1. CNNbTi in R3m: GGA-PBEsol formation enthalpy -1.23 eV per atom
2. copper chromium disulfide in R3m: r²SCAN unit-cell parameter a 3.511 Å, unit cell dimension c 18.34 Å; vs measured: a = 3.48, c = 18.68 Å (layered rhombohedral R3m, powder XRD)
3. S2Se5Sn7(100) surface in C2/m, 8.4 Å film: GGA-PBEsol average nearest-neighbour interatomic distance 2.723 Å, film thickness t from the outermost nuclear positions 6.870 Å, closest atom–atom distance 2.575 Å
4. copper monosulfide in Cmcm, P incorporated on the S sublattice (5-fold site), 5.56% P: LDA unit-cell parameter a 3.644 Å, b 6.503 Å, unit cell dimension c 15.87 Å, doped-site bond distance d_avg, averaged over the 5 nearest neighbours 2.181 Å, volumetric strain based on volume per atom 0.091 %
5. S2Se4Sn3 in Cm: LDA bulk modulus B 39 GPa
6. BiSb3Se3Te3 in Cm: LAK (remark: doubtful: it includes the strain energy of another functional's geometry) formation enthalpy -0.12 eV per atom
7. NaBiS2, (11-20) film, about 8 Å thick ({110} on the underlying cubic axes), with Ti for the outermost Bi: GGA-PBEsol average nearest-neighbour interatomic distance 2.489 Å, out-of-plane distance between the outermost atoms 5.993 Å, distance from a substituted site to the nearest host atom in the film 2.282 Å
8. In2Ga6Te2SbSe5 in P3m1, middle pair: PBE+D3(BJ) unit-cell parameter a 7.937 Å, unit cell dimension c 15.94 Å, closest separation of the Sb atom pair 5.606 Å
9. gallium(III) oxide, (100)-oriented film, about 12 Å thick: r²SCAN calculated E_g 3.11 eV
10. CdPbSSe in P63mc: GLLB-SC calculated min. direct gap 2.336 eV
11. In2Al3P2As3 in R3m, (11-20) surface, 4.1 Å film: GGA-PBEsol E_surf 0.59 J m-2
12. PdPtTe2 in C2/m: GGA-PBE closest atom–atom distance 2.615 Å